Computed values

When wurtzite BP (+1% [0001] uniaxial strain) is calculated with PBEsol on HSE06 bands + spin-orbit coupling (remark: doubtful), the directionally averaged electron mobility at 300 K is 3332 cm²/(V s), the electron mobility μ_e in the loading direction at T = 300 K is 4636 cm²/(V s), the average electron mobility perpendicular to the stress at 300 K is 2679 cm²/(V s), the one-third of the trace of the hole mobility tensor at 300 K is 1929 cm²/(V s) and the μ_p (⊥ stress, avg., 300 K) is 2099 cm²/(V s). Experiment gives BP (F-43m) a hole mobility of 500 cm²/(V s) (1e+18 carriers per cm³, 295 K). Experiment gives unstrained BP (zincblende, F-43m) an electron mobility of 120 cm²/(V s).
When CdMgSSe [P3m1] is calculated with PBEsol on HSE06 bands + spin-orbit coupling, the directionally averaged electron mobility at 300 K is 271.2 cm²/(V s), the electron mobility in the ab plane at 300 K is 279.8 cm²/(V s), the electron mobility μ_e in the c direction at 300 K is 254.0 cm²/(V s), the one-third of the trace of the hole mobility tensor at 300 K is 16.94 cm²/(V s), the in-plane (ab) hole mobility at 300 K is 18.87 cm²/(V s) and the hole mobility parallel to c at T = 300 K is 13.07 cm²/(V s).
When SSeZn2 [P3m1] (+0.8% biaxial strain parallel to (0001)) is calculated with PBEsol on HSE06 bands + spin-orbit coupling, the directionally averaged electron mobility at 300 K is 473.9 cm²/(V s), the 300 K electron mobility averaged within the strain plane is 471.6 cm²/(V s), the μ_e,⊥(300 K) along the strain-plane normal is 478.6 cm²/(V s), the one-third of the trace of the hole mobility tensor at 300 K is 70.02 cm²/(V s), the μ_p (∥ strained plane, avg., 300 K) is 91.80 cm²/(V s) and the μ_h (300 K, perpendicular to the strained plane) is 26.45 cm²/(V s).
We ran PBEsol on HSE06 bands + spin-orbit coupling on wurtzite ZnO [P63mc] (-1.5% biaxial strain in the (0001) plane) and found that its directionally averaged electron mobility at 300 K is 312.6 cm²/(V s), its 300 K electron mobility averaged within the strain plane is 326.4 cm²/(V s) and its μ_e,⊥(300 K) along the strain-plane normal is 285.0 cm²/(V s). Experimentally, unstrained ZnO (wurtzite, P63mc) has an electron mobility of 200 cm²/(V s) (bulk).
When BN [F-43m] is calculated with PBEsol on HSE06 bands + spin-orbit coupling, the directionally averaged electron mobility at 300 K is 1053 cm²/(V s) and the one-third of the trace of the hole mobility tensor at 300 K is 322.3 cm²/(V s). In experiments on it, the electron mobility is 825 cm²/(V s) (295 K, Hall mobility, Hall effect) and the hole mobility is 500 cm²/(V s) (cubic, 300 K).
When InN3Sc2 [P-3m1] is calculated with PBEsol on HSE06 bands + spin-orbit coupling, the directionally averaged electron mobility at 300 K is 192.4 cm²/(V s), the electron mobility in the ab plane at 300 K is 200.5 cm²/(V s), the electron mobility μ_e in the c direction at 300 K is 176.2 cm²/(V s), the one-third of the trace of the hole mobility tensor at 300 K is 203.7 cm²/(V s), the in-plane (ab) hole mobility at 300 K is 248.4 cm²/(V s) and the hole mobility parallel to c at T = 300 K is 114.2 cm²/(V s).
When B2NP [I-42d] (+1.5% biaxial strain parallel to (110)) is calculated with PBEsol on HSE06 bands + spin-orbit coupling, the directionally averaged electron mobility at 300 K is 565.9 cm²/(V s), the 300 K electron mobility averaged within the strain plane is 562.3 cm²/(V s), the μ_e,⊥(300 K) along the strain-plane normal is 573.1 cm²/(V s), the one-third of the trace of the hole mobility tensor at 300 K is 168.0 cm²/(V s), the μ_p (∥ strained plane, avg., 300 K) is 119.1 cm²/(V s) and the μ_h (300 K, perpendicular to the strained plane) is 265.9 cm²/(V s).
We ran PBEsol on HSE06 bands + spin-orbit coupling on cubic AsB [F-43m] (-1.6% biaxial strain parallel to (111)) and found that its directionally averaged electron mobility at 300 K is 1160 cm²/(V s), its 300 K electron mobility averaged within the strain plane is 1074 cm²/(V s), its μ_e,⊥(300 K) along the strain-plane normal is 1333 cm²/(V s), its one-third of the trace of the hole mobility tensor at 300 K is 3711 cm²/(V s), its μ_p (∥ strained plane, avg., 300 K) is 4804 cm²/(V s) and its μ_h (300 K, perpendicular to the strained plane) is 1526 cm²/(V s).
We ran PBEsol on HSE06 bands + spin-orbit coupling on InN3ScY [P3m1] and found that its directionally averaged electron mobility at 300 K is 171.8 cm²/(V s), its electron mobility in the ab plane at 300 K is 177.9 cm²/(V s), its electron mobility μ_e in the c direction at 300 K is 159.6 cm²/(V s), its one-third of the trace of the hole mobility tensor at 300 K is 114.2 cm²/(V s), its in-plane (ab) hole mobility at 300 K is 99.45 cm²/(V s) and its hole mobility parallel to c at T = 300 K is 143.7 cm²/(V s).
When AlBP2 [R3m] (+1.6% uniaxial strain along [0001]) is calculated with PBEsol on HSE06 bands + spin-orbit coupling (remark: doubtful), the directionally averaged electron mobility at 300 K is 380.1 cm²/(V s), the electron mobility μ_e in the loading direction at T = 300 K is 533.6 cm²/(V s), the one-third of the trace of the hole mobility tensor at 300 K is 263.0 cm²/(V s), the μ_h along the stress axis at 300 K is 78.13 cm²/(V s) and the μ_p (⊥ stress, avg., 300 K) is 355.4 cm²/(V s).
When zinc-blende CdTe [F-43m] is calculated with PBEsol on HSE06 bands + spin-orbit coupling, the directionally averaged electron mobility at 300 K is 1282 cm²/(V s) and the one-third of the trace of the hole mobility tensor at 300 K is 101.7 cm²/(V s). Measurements on it find an electron mobility of 1000 cm²/(V s) (zincblende, 300 K) and a hole mobility of 100 cm²/(V s) (maximum value).
When zinc-blende AlP [F-43m] (+2.4% shear strain between [110] and [001]) is calculated with PBEsol on HSE06 bands + spin-orbit coupling, the directionally averaged electron mobility at 300 K is 498.7 cm²/(V s) and the one-third of the trace of the hole mobility tensor at 300 K is 189.7 cm²/(V s). Measurements on unstrained AlP (zincblende, F-43m) find an electron mobility of 80 cm²/(V s) (300 K, high-purity).
When AlN2Sc [P4/mmm] (+1.2% [110] uniaxial strain) is calculated with PBEsol on HSE06 bands + spin-orbit coupling (remark: doubtful), the directionally averaged electron mobility at 300 K is 351.1 cm²/(V s), the electron mobility μ_e in the loading direction at T = 300 K is 451.1 cm²/(V s), the average electron mobility perpendicular to the stress at 300 K is 301.2 cm²/(V s), the one-third of the trace of the hole mobility tensor at 300 K is 246.5 cm²/(V s), the μ_h along the stress axis at 300 K is 260.6 cm²/(V s) and the μ_p (⊥ stress, avg., 300 K) is 239.4 cm²/(V s).
When AsB2Sb [R3m] (+3% [0001] uniaxial strain) is calculated with PBEsol on HSE06 bands + spin-orbit coupling, the directionally averaged electron mobility at 300 K is 462.1 cm²/(V s), the electron mobility μ_e in the loading direction at T = 300 K is 598.4 cm²/(V s), the average electron mobility perpendicular to the stress at 300 K is 394.0 cm²/(V s), the one-third of the trace of the hole mobility tensor at 300 K is 3272 cm²/(V s), the μ_h along the stress axis at 300 K is 1151 cm²/(V s) and the μ_p (⊥ stress, avg., 300 K) is 4333 cm²/(V s).
We ran PBEsol on HSE06 bands + spin-orbit coupling on wurtzite GaN (P = 12 GPa) and found that its directionally averaged electron mobility at 300 K is 1285 cm²/(V s), its electron mobility in the ab plane at 300 K is 1378 cm²/(V s), its electron mobility μ_e in the c direction at 300 K is 1098 cm²/(V s), its one-third of the trace of the hole mobility tensor at 300 K is 62.29 cm²/(V s), its in-plane (ab) hole mobility at 300 K is 70.30 cm²/(V s) and its hole mobility parallel to c at T = 300 K is 46.27 cm²/(V s). In experiments on GaN (2H, P63mc), the electron mobility is 900 cm²/(V s) (300 K, donor density 1e16 cm-3). In experiments on GaN (P63mc) at ambient pressure, the electron mobility is 900 cm²/(V s) (bulk material), the electron mobility is 900 cm²/(V s) (bulk) and the hole mobility is 10 cm²/(V s). In experiments on GaN (hexagonal, P63mc) at ambient pressure, the hole mobility is 10 cm²/(V s) (300 K). In experiments on GaN (wurtzite, P63mc) at ambient pressure, the hole mobility is 30 cm²/(V s) (highest value).
We ran PBEsol on HSE06 bands + spin-orbit coupling on zinc-blende BeS (P = 3 GPa) and found that its directionally averaged electron mobility at 300 K is 678.7 cm²/(V s) and its one-third of the trace of the hole mobility tensor at 300 K is 184.1 cm²/(V s).